First-principles data

At the MACE-MPA-0 (machine-learned potential) level, RuCo3Si8 (ruthenium cobalt silicide) in Cmmm, orthorhombic shows a heat of formation of -0.4 eV atom⁻¹.
According to LAK, Cr2WMoN4 (chromium tungsten molybdenum nitride) in Cm, monoclinic (remark: doubtful: this method may have relaxed the cell to another structure than the given one) has a mean atomic volume of 9 Å³ per atom.
Experimentally, Ag3BO3 (R-3c) has a volume of 13.59 Å³/atom (diffraction). According to DFT (PBE), silver orthoborate in R-3c, rhombohedral has a mean atomic volume of 14 Å³ per atom.
According to LDA (VWN), the Ni-Cu-Al compound NiCuAl in P3m1, trigonal has a DOS near E_F (about ±0.2 eV) of 0.518 states/eV per atom and a mean magnitude of the group velocity on the Fermi surface of 5.015 10⁵ m/s.